Simulation summary

orthorhombic Zr₄PbGe (No. 74) was studied in HSE06, where its DOS near EF (about ±0.4 eV) equals 0.605 states/eV per atom. Within RS-DDH, InGaO3 (Cmc21) (-1.5% uniaxial strain along [100]) is found to have a calculated direct band gap of 4.234 eV. Experiment gives unstrained InGaO3 (β-Ga2O3 type, C2/m) a band gap of 3.3 eV (approximate). rhombohedral Sc₂AlGaN₄ (No. 160) was studied in vdW-DF3-opt1, where its ΔHf equals -1.5 eV/atom. Within MACE-MPA-0 (machine-learned potential), tetragonal AgIn₂AsS₂ (No. 119) (under 1 GPa pressure) is found to have a lowest Γ-point phonon frequency excluding acoustic modes (imaginary reported as negative) of 43.72 cm⁻¹. Within r2SCAN, tetragonal YCr₂SiP (No. 107) (remark: not the ground state) is found to have a ΔHf of -0.6 eV/atom. LaIn3 (I4/mmm) was studied in HSE06, where its calculated bandgap energy equals 0.0 eV. When LaIn3 (AuCu3 type, Pm-3m) is measured, the band gap is 0 eV (a metal, no gap). Within HSE03, rhombohedral In₂GeS (No. 166) (remark: without LO-TO splitting) is found to have a highest phonon wavenumber at q = 0 (without LO–TO splitting) of 156 cm⁻¹. gamma′-Ni₃Al was studied in PBEsol, where its DOS near EF (about ±0.2 eV) equals 0.893 states/eV per atom, its mean Fermi speed equals 2.383 10⁵ m/s, its spin polarization near EF equals -38.61 % and its maximum atom-resolved spin moment equals 0.256 μ_B. When it is measured, the ordered moment is 0.075 μB (cubic Cu3Au type (L1_2), for Ni, magnetisation). Within TASK, rhombohedral SrSb₂Sc₂O₇ (No. 155) is found to have an electron band mass of 1.64 m₀. Within evGW0@r2SCAN, rhombohedral Na₇TaO₆ (No. 146) is found to have a calculated bandgap energy of 5.1 eV. Within PBEsol, chalcopyrite MgSiP₂ is found to have a cell volume per atom of 21 Å3/atom. Experiment gives MgSiP2 (I-42d) a volume of 20.65 Å³/atom (diffraction). cubic perovskite BaSiO₃ was studied in PBEsol+SOC, where its calculated bandgap energy equals 1.6 eV. tetragonal HfTaRh₆ (No. 123) was studied in r2SCAN, where its cell volume per atom equals 15 Å3/atom. monoclinic In₂Ga₂PSb₃ (No. 8) (under 3 GPa pressure) was studied in r2SCAN (remark: without LO-TO splitting), where its highest phonon wavenumber at q = 0 (without LO–TO splitting) equals 353 cm⁻¹. Cu2ZnI3Cl (Cm) was studied in HSE06, where its cell volume per atom equals 30 Å3/atom. Within r2SCAN+D4, rhombohedral SrCaBiSbO₆ (No. 146) is found to have an ε∞ (isotropic average) of 4.553, an orientationally averaged refractive index in the long-wavelength limit of 2.134 and a birefringence (ne − no) of -0.094. tetragonal LaCuIn₃ (No. 107) was studied in LDA, where its cell volume per atom equals 22 Å3/atom. Within r2SCAN, hexagonal Mg₄IrNiIn₂ (No. 187) is found to have a lattice parameter along the a axis of 4.560 Å, a length of lattice vector c of 8.394 Å, a D_calc of 6.347 g/cm^3 and a mean nearest-neighbour distance of 2.689 Å. Ga2TeS (P63mc) (at 2 GPa) was studied in LDA, where its calculated bandgap energy equals 0.3 eV. tetragonal Zn₂SnGeP₄ (No. 82) (+3.6% shear, axes [100] and [001]) was studied in r2SCAN+D3(BJ), where its εs equals 12. Within PBEsol, monoclinic HfTi₅Mo₂Ga₄ (No. 12) (+2.4% (001) biaxial strain, out-of-plane dimension fixed) is found to have a lowest Γ-point phonon frequency excluding acoustic modes (imaginary reported as negative) of 81.00 cm⁻¹. triclinic La₂YScO₆ (No. 1) was studied in HSE06, where its D_calc equals 5.414 g/cm^3, its mean nearest-neighbour distance equals 2.192 Å, its lattice parameter along the a axis equals 6.768 Å, its b equals 6.777 Å, its length of lattice vector c equals 6.807 Å and its average distance d_avg from Y to the 6 nearest atoms equals 2.309 Å. cubic NaMgHgSb (No. 216) was studied in PBEsol, where its Voigt–Reuss–Hill shear modulus equals 25.22 GPa, its modulus of elasticity (Hill average) equals 62.68 GPa, its elastic stiffness c11 equals 82.97 GPa, its elastic stiffness c12 equals 19.35 GPa and its elastic stiffness c44 equals 21.59 GPa. Within HSE06, orthorhombic La₂AuNi₂ (No. 71) is found to have a DOS near EF (about ±0.2 eV) of 0.581 states/eV per atom. AgCu2Br4 (I-4) was studied in r2SCAN, where its D_calc equals 4.886 g/cm^3, its mean nearest-neighbour distance equals 2.448 Å, its lattice parameter along the a axis equals 5.866 Å, its length of lattice vector c equals 10.96 Å and its mean bond length between the Br site and its 3 nearest neighbours equals 2.499 Å. rhombohedral KScTe₂ (No. 166) was studied in TM, where its cell volume per atom equals 32 Å3/atom. tetragonal Ni₂Ga (No. 140) (under 8 GPa pressure) was studied in CHGNet 0.3.0 (machine-learned potential) (remark: without LO-TO splitting), where its highest phonon wavenumber at q = 0 (without LO–TO splitting) equals 340 cm⁻¹. Within HSE06, rhombohedral CsPbBr₃ (No. 167) (+3% (0001) biaxial strain, out-of-plane dimension fixed) (remark: without LO-TO splitting) is found to have a highest phonon wavenumber at q = 0 (without LO–TO splitting) of 141 cm⁻¹. Within HSE06, rhombohedral BaMgTl₂Cl₆ (No. 148) is found to have an elastic Debye temperature θD of 144.4 K. Within HISS, orthorhombic Pt₄AgTi₅ (No. 47) is found to have a calculated bandgap energy of 0.0 eV. Within rev-vdW-DF2, EuGe2-type BaSi₂ is found to have a DOS near EF (about ±0.4 eV) of 0.251 states/eV per atom. trigonal CaBePH (No. 156) was studied in PBEsol on HSE06 bands+SOC, where its mean mobility of electrons over crystal directions at 300 K equals 93.19 cm²/(V s), its μn (⊥ c, T = 300 K) equals 106.7 cm²/(V s), its mobility of electrons parallel to the c axis at T = 300 K equals 66.12 cm²/(V s), its hole mobility at 300 K averaged over x, y and z equals 161.9 cm²/(V s), its hole mobility within the (001) plane at 300 K equals 173.8 cm²/(V s) and its c-axis hole mobility at 300 K equals 138.1 cm²/(V s).